Computed values

| formula | symmetry | functional | volume [A^3/atom] | measured |
|---|---|---|---|---|
| Hf3Ni4Sb2As2 | I-42m | DFT (r2SCAN) | 18 | - |
| Pr2NpO6 | Pnnm | DFT (r2SCAN) | 18 | - |
| Pd2Ag5 intermetallic | C2/m, No. 12 | DFT (r2SCAN) | 16 | - |
| rubidium cerium actinium telluride Rb3Ce2AcTe6 | C2/m, No. 12 | r2SCAN+rVV10 | 41 | - |
| β-La2WO6 | - | DFT (r2SCAN) | 14 | La2WO6 (Pmn21): volume = 15.04 Å³/atom (298 K, diffraction) |
| Sr4Pt2Ag intermetallic | Cm, No. 8 | DFT (r2SCAN) | 32 | - |
| C7H6AgF3N2O2 | P-1 | r2SCAN+rVV10 | 10 | volume = 10.90 Å³/atom (293 K, diffraction) |
| CsCuPuTe3 | Cmcm | r2SCAN+rVV10 | 35 | - |
| strontium calcium gallium nitride SrCa2GaN | P4/mmm, No. 123 | r2SCAN+rVV10 | 24 | - |
| LaMg3Ga2 intermetallic | Immm, No. 71 | DFT (r2SCAN) | 23 | - |
| RbHg2S2Br | P21/m | r2SCAN+rVV10 | 33 | - |
| rubidium manganese tin fluoride Rb3Mn2SnF9 | P-3m1, No. 164 | r2SCAN+U | 17 | - |
| yttrium indium boride Y3InB | Pm-3m, No. 221 | DFT (r2SCAN) | 26 | - |
| Cs2LiLaAt6 | Fm-3m, No. 225 | r2SCAN+rVV10 | 48 | - |
| Zn7(SO4)2(OH)10 | P-1, No. 2 | DFT (r2SCAN) | 10 | - |
| K3ReTeO8 | R3m, No. 160 | DFT (r2SCAN) | 17 | - |
| palladium copper antimonide Pd4Cu3Sb | Pmma, No. 51 | DFT (r2SCAN) | 14 | - |
| PdSi3As2 | P1, No. 1 | DFT (r2SCAN) | 19 | - |
| YPt4Ga2 | P42/mnm | DFT (r2SCAN) | 17 | - |
| Rb2GeBr6 | Fm-3m, No. 225 | r2SCAN+rVV10 | 31 | - |
| barium calcium germanide BaCaGe4 | Immm, No. 71 | DFT (r2SCAN) | 26 | - |
| Ba7In2SbN2 | Cmmm, No. 65 | r2SCAN+rVV10 | 33 | - |
| lanthanum gold nitride La3Au2N | C2/c, No. 15 | DFT (r2SCAN) | 26 | - |
| Sr3Zn3In2 intermetallic | Cmcm, No. 63 | DFT (r2SCAN) | 28 | - |